Simulation summary

| crystal | space group | theory | volume [Å³/atom] | observed |
|---|---|---|---|---|
| paraelectric SbSI | Pnma, #62 | PBEsol | 29.0 | volume = 29.49 Å³/atom (diffraction) |
| AlRe₂ | I4/mmm, #139 | BLYP | 15.0 | - |
| Cs2HgSe2 | Pbam | r2SCAN-L | 41.6 | volume = 39.83 Å³/atom (100 K, diffraction) |
| YFe3 | R-3m | LAK | 17.1 | - |
| huebnerite WMnO₄ | - | PBE+U | 12.1 | volume = 11.58 Å³/atom (diffraction) |
| chalcopyrite SnCdP₂ | I-42d, #122 | AM05 | 25.2 | - |
| MnGa4 | Im-3m | r²SCAN | 17.3 | - |
| L12 In₃Tm | - | vdW-DF3-opt2 | 23.9 | volume = 22.10 Å³/atom (diffraction) |